At the Tersoff (force field) level, gallium arsenide (under uniaxial strain of -1% in the [001] direction) shows a lowest zone-center optical phonon frequency (negative if imaginary) of 349.5 cm⁻¹. At the PBE level, Ga2AlAs2Sb in I-4m2, no. 119 (+1% (001) biaxial strain) shows a lattice strain perpendicular to the (001) planes of -0.925 %. At the SevenNet-l3i5 (machine-learned potential) level, GeSiO4 in Cmmm, no. 65 (+0.8% (001) biaxial strain) shows a strain energy per atom of 1.432 meV per atom and a mean in-plane normal stress in the tension-positive convention of 3.204 GPa. According to PET-MAD-S 1.6 (machine-learned potential), Y3Ti3Al2C2 in P4mm, no. 99 (+1.5% (100) biaxial strain) has a strain energy per atom of 5.727 meV per atom and a mean in-plane normal stress in the tension-positive convention of 3.091 GPa. According to PET-MAD-S 1.6 (machine-learned potential), Cd2ZnTe3 in Cm, no. 8 (under uniaxial strain of -0.5% in the [001] direction) has a cell volume per atom of 33 Å^3/atom. According to mBJ, zinc silicon nitride in R3m, no. 160 (-1.6% (0001) biaxial strain) has a calculated VBM–CBM gap of 1.3 eV. According to PET-OMat-S (machine-learned potential), Ir2Pd4Ge2Si in Pm, no. 6 has a GH of 41.69 GPa and a Young's modulus (Voigt–Reuss–Hill average) of 115.1 GPa. At the vdW-DF level, V2WTa in Fm-3m shows a bulk modulus K of 211 GPa. At the PBEsol level, RuPtS4 in Cmmm, no. 65 shows a distance from ruthenium to the furthest atom in its first coordination sphere of 2.330 angstrom. At the MACE-MPA-0 (machine-learned potential) level, V6PN2 in P-31m, no. 162 shows a cell volume per atom of 12 Å^3/atom. According to LDA, silver orthoborate in R32, no. 155 has a cell volume per atom of 12 Å^3/atom. In experiments on it, the volume is 13.59 Å³/atom (diffraction). According to PW91, H3InO3 in P2_1/c, no. 14 has a calculated lowest direct bandgap of 3.046 eV. In experiments on H3InO3 (Im-3), the band gap is 5.17 eV. According to PBEsol, YLuTa2O8 in C2, no. 5 (+3% [010] uniaxial strain, lateral dimensions fixed) has a hole eff. mass (directional harmonic avg.) of 1.837 mₑ, a strain energy per atom of 7.195 meV per atom and a uniaxial stress (tension positive) of 6.609 GPa. According to GLLB-SC, rutile HfO2 in P42/mnm has a calculated lowest direct bandgap of 6.867 eV. When HfO2 (monoclinic, P21/c) is measured, the smallest direct gap is 5.61 eV (powder, 300 K, diffuse reflectance). At the SevenNet-l3i5 (machine-learned potential) level, MgZnGa4O8 in F-43m, no. 216 (-1.2% (110) biaxial strain) shows a strain energy per atom of 2.943 meV per atom and a mean in-plane normal stress in the tension-positive convention of -3.660 GPa. At the PET-OMat-S (machine-learned potential) level, VWO5 in Pmm2, no. 25 (ε_biax = +4.5% in the (001) plane, all other strains zero) shows a strain energy per atom of 60.73 meV per atom and a mean in-plane normal stress in the tension-positive convention of 14.39 GPa.